First-principles data

When ScCuSSe (C2/m) is calculated with HSE06, the theoretical smallest direct gap is 1.862 eV.
When Hf2Ir3CuSi4 (P-4m2) is calculated with r2SCAN, the density of states within about 0.2 eV of the Fermi level is 0.513 states/eV per atom, the shear modulus (Hill average) is 48.21 GPa, the Young's modulus (Hill average) is 134.1 GPa, the elastic constant C11 is 235.7 GPa, the elastic constant C12 is 165.6 GPa and the elastic constant C13 is 194.3 GPa.
In the lab, CdSnAs2 (I-42d) shows a formation enthalpy of -60.7 kJ/mol, or -0.157 eV/atom. When chalcopyrite cadmium tin arsenide (I-42d) is calculated with r2SCAN, the formation energy is -0.2 eV/atom.
We ran HSE06 on RhAuCu4 (Pmmm) and found that its density of states within about 0.2 eV of the Fermi level is 0.368 states/eV per atom.
When Sn2WMoSe8 (P3m1) (+4.5% shear strain between [0001] and [1-100]) is calculated with HSE06, the density of states within about 0.4 eV of the Fermi level is 0.151 states/eV per atom.
When C4H6I2N2Zn (Cmcm) is calculated with r2SCAN+D3(BJ), the longest distance from I to its first shell of neighbours is 2.542 Å.
When Ni3Ga (I4/mmm) (+1.5% uniaxial deformation along [110]) is calculated with r2SCAN, the lattice constant a is 3.676 Å, the lattice constant c is 6.568 Å, the density is 9.199 g/cm³, the mean distance to the nearest neighbour is 2.465 Å, the shortest distance from Ga to its first shell of neighbours is 2.465 Å and the longest distance from Ga to its first shell of neighbours is 2.614 Å.
Experimentally, MoPt2 (Immm) at ambient pressure has a volume of 14.77 Å³/atom (diffraction). We ran HSE06 on MoPt2 (Immm) (pressure: 4 GPa) and found that its volume is 15 Å³/atom.
We ran PBEsol+U on Sr2UMgO6 (Fm-3m) and found that its volume is 14 Å³/atom.
When PAt3 (R-3) is calculated with PBEsol, the theoretical band gap is 1.3 eV.
When Rb2GeH5F (I4mm) is calculated with PBEsol, the bulk modulus is 18 GPa.
As measured, Sb2Te3 (rhombohedral, R-3m) has a formation enthalpy of -56.5 kJ/mol (298 K). We ran r2SCAN+rVV10 on antimony telluride (R-3c) (remark: doubtful: it includes the strain energy of another functional's geometry) and found that its formation energy is 0.0 eV/atom.